3R-ScCuO<sub>2</sub>, at 6 GPa by PBEsol => lowest optical phonon at the zone centre (negative if imaginary) 127.5 cm⁻¹, mean electronic relative permittivity 6.185, long-wavelength refractive index (mean over directions) 2.487, birefringence (extraordinary less ordinary index) -0.173
Al<sub>4</sub>SbPAs<sub>2</sub> [Pm, No. 6], +0.75% uniaxial strain along [001] by PBEsol => longest distance from As to its first shell of neighbours 2.515 Å
antiperovskite Co<sub>3</sub>SnC, +1.2% biaxial strain in the (001) plane by WC => net magnetic moment 0.32 μB/atom
ordered AlP<sub>0.75</sub>As<sub>0.25</sub> [Amm2, No. 38], +1.2% uniaxial strain along [010] by rSCAN (remark: doubtful) => mean electron effective mass 0.31 m_e
wurtzite CdTe [P6<sub>3</sub>mc, No. 186] by GW (G0W0@PBE) => theoretical band gap 1.44 eV; vs experiment: CdTe (wurtzite, P63mc): band gap 1.53 eV (nanostructure, micro-photoluminescence)
GdVO<sub>3</sub> [P2<sub>1</sub>/c, No. 14] by PBE+U => formation energy -3.24 eV/atom
alpha-BiB<sub>3</sub>O<sub>6</sub> by PBEsol (remark: without LO-TO splitting) => highest zone-center phonon frequency 1457 cm-1; vs experiment: highest zone-centre phonon 1484 cm⁻¹ (single crystal, 300 K, polarized infrared reflectivity)
HfTlAlBi<sub>2</sub> [P-4m2, No. 115], -1.6% biaxial strain in the (100) plane by LDA => density of states within about 0.2 eV of the Fermi level 0.692 states/eV per atom
YAP (YAlO<sub>3</sub>) by MACE-MPA-0+D3(BJ) (machine-learned potential) => volume 10.3 Å³/atom; vs experiment: YAlO3 (P63/mmc): volume 12.34 Å³/atom (diffraction)
Pt<sub>3</sub>Ag [Pm-3m, No. 221] by BLYP => mean Fermi velocity 3.841 10⁵ m/s
CoNi3Ge2Si2 [Pm], +1% biaxial strain in the (001) plane by rev-vdW-DF2 => density of states within about 0.2 eV of the Fermi level 0.285 states/eV per atom
Hf3Zr2N5 [C2/m], -3% uniaxial strain along [100] by r2SCAN => volume 11.6 Å³/atom